## rhombohedral RbRhTe2 (rubidium rhodium telluride) (space group R-3m, #166), keeping the KRhTe2 lattice
PBEsol0 results
calculated VBM–CBM gap: 1.72 eV

## tetragonal ordered GaP0.75Sb0.25 (space group I-42m, #121)
PET-OMat-S (machine-learned potential) results
cell volume per atom: 22.9 Å3/atom

## tetragonal intermetallic Au4Al (space group I4/m, #87)
HISS results
cell volume per atom: 16.8 Å3/atom
lab value: Au4Al (P213): volume = 16.59 Å³/atom (diffraction)

## orthorhombic Cs2AuAs (cesium gold arsenide) (space group Cmcm, #63)
DFT (LDA) results
remark: without LO-TO splitting
highest-frequency Γ mode without LO–TO splitting: 219 cm-1

## trigonal CrTaSiC3 (space group P3m1, #156)
DFT (PBEsol) results
lowest ω_opt(Γ) (< 0 if imaginary): 88.94 cm-1

## tetragonal ordered Ga0.4Al0.6N (space group I4/mmm, #139), P = 8 GPa
DFT (r2SCAN) results
remark: without LO-TO splitting
highest-frequency Γ mode without LO–TO splitting: 826 cm-1

## MoS2 (space group P42/mnm)
SCAN results
DOS near EF (about ±0.2 eV): 0.588 states/eV per atom

## trigonal VBaSbO6 (space group P312, #149)
r2SCAN+D3(BJ) results
formation energy from the elements: -2.39 eV atom⁻¹

## Mg2HfTiO6 (space group R3), -1.5% uniaxial strain along [0001]
DFT (PBEsol) results
E_strain: 1.704 meV atom⁻¹
σ (uniaxial, tension positive): -3.375 GPa

## cubic intermetallic ScZrRhCu (space group F-43m, #216), P = 12 GPa
DFT (r2SCAN) results
lowest ω_opt(Γ) (< 0 if imaginary): 110.0 cm-1

## monoclinic CoIr3Ge4 (cobalt iridium germanide) (space group Pm, #6)
PET-OMat-S (machine-learned potential) results
cell volume per atom: 15.4 Å3/atom

## rhombohedral B6P (space group R-3m, #166), P = 10 GPa
DFT (PBEsol) results
lowest ω_opt(Γ) (< 0 if imaginary): 323.7 cm-1
direction-averaged lattice contribution to the thermal conductivity at 300 K: 235.8 W/m·K
300 K lattice thermal conductivity (LTC) transverse to the c axis: 250.1 W/m·K
lattice thermal conductivity κL along c at 300 K: 207.2 W/m·K
Tr(κL)/3 at 300 K with zero isotopic mass variance: 267.5 W/m·K
lab value: B6P (R-3m) at ambient pressure: thermal conductivity = 0.38 W/(cm K) (polycrystal, 298 K, impure oligocrystalline sample); B6P (rhombohedral, R-3m) at ambient pressure: thermal conductivity = 0.38 W/(cm K)

## rhombohedral CsKNb2O6 (cesium potassium niobium oxide) (space group R3m, #160)
optPBE-vdW results
formation energy from the elements: -2.68 eV atom⁻¹

## LiNbIrIn (space group F-43m)
PET-MAD-S 1.6+D3(BJ) (machine-learned potential) results
remark: without LO-TO splitting
highest-frequency Γ mode without LO–TO splitting: 378 cm-1

## Hf3TiO8 (space group C2/m)
DFT (PBEsol) results
remark: without LO-TO splitting
highest-frequency Γ mode without LO–TO splitting: 792 cm-1

## monoclinic Ba2LaZrO6 (barium lanthanum zirconium oxide) (space group C2/m, #12), ε_[010] = -2.4%, uniaxial
DFT (PBEsol) results
cell volume per atom: 16.2 Å3/atom

## monoclinic Pb5Se7 (lead selenide) (space group C2/m, #12), keeping the Sn5Se7 lattice
HISS results
remark: doubtful
calculated VBM–CBM gap: 0.23 eV

## trigonal La3LuO6 (lanthanum lutetium oxide) (space group P3m1, #156), ε_[0001] = +2.4%, uniaxial
DFT (PBEsol) results
E_strain: 2.702 meV atom⁻¹
σ (uniaxial, tension positive): 2.417 GPa

## tetragonal intermetallic Ca10CuAg (space group I4/mmm, #139), (110) plane strained biaxially by -2.4%
hybrid DFT (HSE06) results
calculated VBM–CBM gap: 0.00 eV

## trigonal Cd5HgZn2S8 (cadmium mercury zinc sulfide) (space group P3m1, #156), keeping the Cd5HgZn2Se8 lattice
hybrid DFT (HSE06) results
calculated minimum direct band gap: 1.454 eV

## rhombohedral Ba2NF (space group R-3m, #166), P = 6 GPa
DFT (r2SCAN) results
unit-cell parameter a: 3.895 angstrom
cell parameter along the c axis: 19.10 angstrom
ρ: 6.108 g/cc
⟨dNN⟩: 2.725 angstrom
minimum first-shell distance around F: 2.819 angstrom
maximum distance from F to its first-shell neighbors: 2.819 angstrom

## rhombohedral MgCd2Hg2S5 (magnesium cadmium mercury sulfide) (space group R3m, #160)
DFT (r2SCAN) results
formation energy from the elements: -0.75 eV atom⁻¹

## orthorhombic intermetallic WRuIr2 (space group Amm2, #38)
PET-OMat-S (machine-learned potential) results
remark: without LO-TO splitting
highest-frequency Γ mode without LO–TO splitting: 236 cm-1

## tetragonal BaCoCu2O4 (barium cobalt copper oxide) (space group P4/mmm, #123)
DFT (PBEsol) results
cell volume per atom: 14.4 Å3/atom